First-principles data

Calculations on MoCrW (space group P-4m2) with DFT (r2SCAN) yield a density of states within about 0.4 eV of the Fermi energy of 1.140 states/eV per atom.
Calculations on cubic Cu4ZnCdO8 (space group F-43m) with DFT (r2SCAN) yield a highest spin magnetic moment among all atomic sites of 0.941 μ_B and a median energy of optical transitions of 2.432 eV.
Calculations on TiTa2NiSi4 (space group Pmm2) with DFT (LDA) yield a density of states within about 0.2 eV of the Fermi energy of 0.661 states/eV per atom.
Calculations on Ag2HgGeTe4 (space group Pmn21) with BLYP yield a calculated Eg of 0.0 eV.
Calculations on C10H6Br2AuI4N2 (space group P-1) with rVV10 yield an enthalpy of formation of -0.1 eV/atom.
Calculations on trigonal Ga2Al4As5P (space group P3m1) with SevenNet-l3i5 (machine-learned potential) yield a volume of 23 Å^3/atom.
With MACE-MPA-0 (machine-learned potential), we obtain for tetragonal Pb2Hg3SeTe4 (space group I4mm) an enthalpy of formation of -0.2 eV/atom.
With DFT-PBEsol, we obtain for monoclinic Rb2MgZn2S4 (space group C2/m) a calculated density of 3.677 g cm⁻³, an average nearest-neighbor distance of 2.563 angstrom, a lattice constant a of 14.94 angstrom, a lattice parameter b of 3.826 angstrom, a cell length c of 7.539 angstrom and an angle between the a and c axes of the conventional cell of 107.8 degrees.
With hybrid DFT (HSE06), we obtain for Co2NiSn (space group P4/mmm) (on the lattice of Co2NiGa) (remark: without LO-TO splitting) a highest optical phonon frequency at Γ of 308 cm-1.
Calculations on orthorhombic Co4Ni5Pt (space group Amm2) (+5.4% [100]/[001] shear strain) with SOGGA11 yield a density of states within about 0.2 eV of the Fermi energy of 1.166 states/eV per atom, a spin polarization near EF of -68.92 % and a highest spin magnetic moment among all atomic sites of 1.670 μ_B.
With r2SCAN+rVV10, we obtain for MoPt3Te8 (space group C2/m) a volume of 26 Å^3/atom.
With DFT-PBEsol, we obtain for orthorhombic Sn2Si4C3Ge3 (space group Pmm2) (+2% (010) biaxial strain) a volume of 18 Å^3/atom.
With DFT (r2SCAN), we obtain for MnB4 (space group Pnnm) (+1.5% uniaxial strain along [100]) a volume of 7 Å^3/atom. In experiments on unstrained MnB4 (C2/m), the volume is 7.33 Å³/atom (diffraction).
With r2SCANh, we obtain for Sr8Sn3GeP8 (space group P1) (on the lattice of Ba8Sn3GeP8) a calculated Eg of 1.0 eV.
With hybrid DFT (HSE06), we obtain for chalcopyrite magnesium silicon arsenide (+2.25% [100]/[001] shear strain) a calculated Eg of 1.8 eV. In the lab, unstrained MgSiAs2 (I-42d) shows a band gap of 1.83 eV.
With DFT (r2SCAN), we obtain for RbSbF4 (space group C2) (on the lattice of CsSbF4) an elastic-constant Debye temperature TD of 138.4 K.